DFT results

Ga₂CO (P3m1)
functional: SevenNet-l3i5 (machine-learned potential)
remark: without LO-TO splitting
highest optical phonon frequency at Γ: 642 cm^-1

HfPtS4 (P2/m), -1% uniaxial strain along [100]
functional: PBE+D3(BJ)
remark: without LO-TO splitting
highest optical phonon frequency at Γ: 348 cm^-1

SbNbO4 (Pna21)
functional: DFT (PBEsol)
remark: without LO-TO splitting
highest optical phonon frequency at Γ: 881 cm^-1

ordered Mg₀.₅Zn₀.₅O (P3m1), biaxially strained by -1.5% in the (0001) plane
functional: DFT (PBEsol)
remark: without LO-TO splitting
highest optical phonon frequency at Γ: 549 cm^-1

ordered Al₀.₇₅In₀.₂₅P (P4̄3m)
functional: DFT-LDA
remark: without LO-TO splitting
highest optical phonon frequency at Γ: 431 cm^-1

RuSi (P-6m2)
functional: SevenNet-l3i5 (machine-learned potential)
remark: without LO-TO splitting
highest optical phonon frequency at Γ: 397 cm^-1

Al₅NiW₂ (P4/mmm)
functional: EAM (force field)
remark: without LO-TO splitting
highest optical phonon frequency at Γ: 297 cm^-1

Ti2AlC MAX phase (P63/mmc), at 12 GPa
functional: PET-OMat-S (machine-learned potential)
remark: without LO-TO splitting
highest optical phonon frequency at Γ: 700 cm^-1

MgGeNAs (P3m1), on the lattice of MgGeNSb
functional: MACE-MPA-0 (machine-learned potential)
remark: without LO-TO splitting
highest optical phonon frequency at Γ: 609 cm^-1

B3 aluminum monophosphide, +1.5% uniaxial deformation along [001]
functional: DFT (PBE)
remark: without LO-TO splitting
highest optical phonon frequency at Γ: 425 cm^-1
expt.: unstrained AlP (sphalerite, F-43m): zone-centre TO phonon 439 cm⁻¹ (298 K)

PbVSe3 (Pm-3m)
functional: DFT (PBEsol)
remark: not the ground state; without LO-TO splitting
highest optical phonon frequency at Γ: 239 cm^-1

ordered HgTe₀.₇₅Se₀.₂₅ (P4̄3m)
functional: revPBE+D3(BJ)
remark: without LO-TO splitting
highest optical phonon frequency at Γ: 157 cm^-1

wurtzite gallium monoarsenide, uniaxial [0001] strain of +1.5%, laterally clamped
functional: bond-order (force field)
remark: without LO-TO splitting
highest optical phonon frequency at Γ: 304 cm^-1
expt.: GaAs (P63mc): highest zone-centre phonon 267 cm⁻¹ (nanostructure, Raman scattering at room temperature)

ReTiNb₂ (P2/m), (001) in-plane biaxial strain of +2.4%, no out-of-plane cell relaxation
functional: DFT (PBEsol)
remark: without LO-TO splitting
highest optical phonon frequency at Γ: 241 cm^-1

cuprite red copper oxide, biaxially strained by -1.2% in the (111) plane
functional: DFT (PBEsol)
remark: without LO-TO splitting
highest optical phonon frequency at Γ: 669 cm^-1
expt.: unstrained Cu2O (cuprite, Pn-3m): highest zone-centre phonon 605 cm⁻¹ (single crystal, infrared reflectance with Kramers-Kronig transformation)

rutile germanium(IV) oxide (P4₂/mnm), at 3 GPa
functional: TPSS
remark: without LO-TO splitting
highest optical phonon frequency at Γ: 838 cm^-1
expt.: GeO2 (rutile-type, P42/mnm) at ambient pressure: highest zone-centre phonon 873 cm⁻¹ (300 K, micro-Raman spectroscopy)

SnSiO4 (P-3m1)
functional: rigid-ion Morse (force field)
remark: without LO-TO splitting
highest optical phonon frequency at Γ: 1100 cm^-1

ordered Sc₀.₇₅Al₀.₂₅N (Cmmm)
functional: CHGNet 0.3.0 (machine-learned potential)
remark: without LO-TO splitting
highest optical phonon frequency at Γ: 618 cm^-1

SiSb2O7 (P63/m)
functional: DFT (PBE)
remark: without LO-TO splitting
highest optical phonon frequency at Γ: 963 cm^-1

Ga₅CoY (P4/mmm), at 3 GPa
functional: DFT (r2SCAN)
remark: without LO-TO splitting
highest optical phonon frequency at Γ: 273 cm^-1

ordered GaTe₀.₅S₀.₅ (R3̄m)
functional: PET-OMat-S (machine-learned potential)
remark: without LO-TO splitting
highest optical phonon frequency at Γ: 142 cm^-1

ordered Si₀.₅Sn₀.₅ (F4̄3m)
functional: MS2
remark: without LO-TO splitting
highest optical phonon frequency at Γ: 359 cm^-1

B2 AuMg, biaxially strained by +3% in the (111) plane
functional: PET-OMat-S (machine-learned potential)
remark: without LO-TO splitting
highest optical phonon frequency at Γ: 202 cm^-1

SnSi3CGe3 (Cm)
functional: PET-OMAD-S (machine-learned potential)
remark: without LO-TO splitting
highest optical phonon frequency at Γ: 710 cm^-1

SnGeO4 (Cmmm), on the lattice of TiGeO4
functional: DFT (PBEsol)
remark: without LO-TO splitting
highest optical phonon frequency at Γ: 877 cm^-1

copper(II) sulphide (CuS) (P4₂/mmc), at 5 GPa
functional: DFT-LDA
remark: without LO-TO splitting
highest optical phonon frequency at Γ: 388 cm^-1
expt.: CuS (hexagonal covellite, P63/mmc): highest zone-centre phonon 471 cm⁻¹ (film, Raman spectroscopy)

In3PAs2 (I-4m2)
functional: GFN1-xTB (tight binding)
remark: without LO-TO splitting
highest optical phonon frequency at Γ: 331 cm^-1

t-hafnium(IV) oxide
functional: vdW-DF-cx
remark: without LO-TO splitting
highest optical phonon frequency at Γ: 676 cm^-1
expt.: HfO2 (P21/c): highest zone-centre phonon 773 cm⁻¹ (Raman scattering)

ordered TlGaSe₁.₅Te₀.₅ (P3m1)
functional: MACE-MPA-0+D3(BJ) (machine-learned potential)
remark: without LO-TO splitting
highest optical phonon frequency at Γ: 268 cm^-1

Sn₂TaBa₃O₉ (P4/mmm)
functional: SevenNet-0 (machine-learned potential)
remark: without LO-TO splitting
highest optical phonon frequency at Γ: 532 cm^-1

hcp cobalt metal, biaxially strained by -0.8% in the (0001) plane
functional: MEAM (force field)
remark: without LO-TO splitting
highest optical phonon frequency at Γ: 269 cm^-1

ordered Si₀.₅Ge₀.₅ (Cm), at 1.5 GPa
functional: MACE-MPA-0 (machine-learned potential)
remark: without LO-TO splitting
highest optical phonon frequency at Γ: 416 cm^-1
expt.: Si0.5Ge0.5 (diamond-type random alloy, Fd-3m): highest zone-centre phonon 490 cm⁻¹ (film, 300 K, Raman scattering)